DFT results

rhombohedral CoPd₂PtTe₆ (R-3) (at 2 GPa) was studied in MACE-MPA-0 (machine-learned potential), where its volume per atom equals 23.0 Å³/atom.
Within MACE-MPA-0 (machine-learned potential), trigonal Ti₃Mn₈Al (P3m1) is found to have a formation energy per atom of -0.33 eV per atom.
monoclinic Fe₃PtNi₄ (C2/m) (-4.5% biaxial strain in the (010) plane) was studied in DFT (PBEsol), where its magnetic moment per atom equals 1.37 μB per atom.
Within DFT (PBEsol), Mg7Sn (Fm-3m) is found to have a calculated Eg of 0.00 eV.
Within PET-OMAD-S (machine-learned potential), hexagonal ZnZrPd₂ (P6₃/mmc) is found to have a B0 of 143 GPa.
Within HSE06 hybrid DFT, KInP2S7 (C2) (at 2 GPa) is found to have a calculated Eg (direct) of 3.248 eV and a mh* (harmonic average over directions) of 1.131 m_e.
trigonal VSiGe (P3₁12) was studied in PET-OMat-S (machine-learned potential), where its volume per atom equals 13.8 Å³/atom.
monoclinic Bi₂GaSbTe₆ (Pm) (on the lattice of Bi2InSbTe6) was studied in HSE06 hybrid DFT, where its calculated Eg equals 0.49 eV.
Measurements on BeSiN2 (Pna21) find a = 2.869, c = 4.668 Å (mean value; basic cell, superstructure ignored, on the paper's own axes). Measurements on unstrained BeSiN2 (Pna21) find a density of 3.24 g/cm³ (298 K, X-ray). Within HSE06 hybrid DFT, orthorhombic beryllium silicon nitride (Pna2₁) (-1% biaxial strain in the (010) plane) is found to have a unit-cell parameter a of 4.912 angstrom, a cell length b of 5.755 angstrom, a c-axis lattice parameter of 4.613 angstrom, a density ρ of 3.317 g/cm^3, a mean nearest-neighbor separation of 1.731 angstrom and a shortest Si nearest-neighbour distance of 1.723 angstrom.
Within DFT (PBEsol), Sc6TeO12 (R-3) is found to have a formation energy per atom of -3.18 eV per atom.
tetragonal LiCd₂InSe₄ (I-42m) was studied in PBE0, where its calculated Eg equals 2.70 eV.
monoclinic Ta₂Ru₃CrN₆ (C2/m) was studied in DFT (PBEsol), where its mean density of states in a window of roughly ±0.4 eV centred on EF equals 0.752 states/eV per atom.
As measured, TiC (Fm-3m) has a formation enthalpy of -0.9639 eV/atom (298 K, calorimetry). Within HSE06 hybrid DFT, cubic titanium(IV) carbide (remark: doubtful: it includes the strain energy of another functional's geometry) is found to have a formation energy per atom of -1.02 eV per atom.
hexagonal Y₂Co₆Al₃B (P-6m2) (-3% uniaxial strain along [0001]) was studied in DFT (PBEsol) (remark: doubtful), where its energy relative to the unstrained structure equals 4.400 meV/atom.
Within rev-vdW-DF2, trigonal Hf₂Zr₂NbS₁₀ (P3m1) (at 1 GPa) is found to have a volume per atom of 21.0 Å³/atom.
Within revTPSS, BaPbMo2O8 (I-4) (remark: doubtful: it includes the strain energy of another functional's geometry) is found to have a formation energy per atom of -2.10 eV per atom.
Within r2SCAN+rVV10, rhombohedral HfSnPtSe₆ (R3) is found to have a calculated Eg (direct) of 1.485 eV.
Within r2SCAN meta-GGA, trigonal BaNbSbO₆ (P312) is found to have a me* of 0.71 m_e.
Within HSE06 hybrid DFT, cubic potassium metaniobate (Pm-3m) is found to have a calculated Eg of 2.84 eV.
monoclinic Sr₂BiNbO₆ (C2/m) was studied in r2SCAN meta-GGA, where its mh* (harmonic average over directions) equals 0.460 m_e.
Within r2SCAN+D3(BJ), monoclinic diantimony trioxide (P2₁/m) (remark: doubtful) is found to have a mh* (harmonic average over directions) of 1.185 m_e.
In5P4Sb (R3m) was studied in r2SCAN meta-GGA, where its calculated Eg equals 0.00 eV.
orthorhombic Pd₂GeSi (Pmma) was studied in DFT (PBEsol), where its mean density of states in a window of roughly ±0.2 eV centred on EF equals 0.245 states/eV per atom.
Within DFT (PBEsol), Pb2HgZnSe4 (Pmmm) is found to have a formation energy per atom of -0.32 eV per atom.
monoclinic Pb₃MoO₆ (C2/m) (-2% biaxial strain in the (001) plane) was studied in HSE12s, where its calculated Eg (direct) equals 2.121 eV and its median optical transition energy equals 5.857 eV.
VPt3Se6Te2 (P3m1) (+2% uniaxial strain along [11-20], other dimensions held) was studied in r2SCAN+D3(BJ) (remark: doubtful: the cells may differ in a second way, such as a distortion that only some of them made, so their differences needn't come from the stated change), where its mean density of states in a window of roughly ±0.4 eV centred on EF equals 0.348 states/eV per atom.
Within GFN1-xTB (tight binding), tetragonal Pd₈Te (I4/mmm) (+2.25% uniaxial strain along [110]) is found to have an energy relative to the unstrained structure of 0.062 meV/atom and a σ_uniaxial (tensile > 0) of 0.283 GPa.
Within r2SCAN meta-GGA, Cr2AuSe4 (Fd-3m) (spins parallel) is found to have a volume per atom of 21.5 Å³/atom.
Within DFT (PBEsol), monoclinic Zn₂MoO₄ (C2/c) (remark: doubtful) is found to have a me* of 0.44 m_e.
VPd6In (P4/mmm) (at 5 GPa) was studied in WC, where its mean density of states in a window of roughly ±0.2 eV centred on EF equals 0.566 states/eV per atom, its spin polarization near the Fermi level equals 42.39 % and its largest single-site spin moment (m_max) equals 0.549 Bohr magnetons.
monoclinic Sn₄SSe₃ (C2/m) was studied in DFT (PBEsol), where its formation energy per atom equals -0.45 eV per atom.
Within SevenNet-l3i5 (machine-learned potential), AgCuSnTe3 (P21/m) (+1.6% uniaxial strain along [100]) is found to have an energy relative to the unstrained structure of 0.815 meV/atom and a σ_uniaxial (tensile > 0) of 0.609 GPa.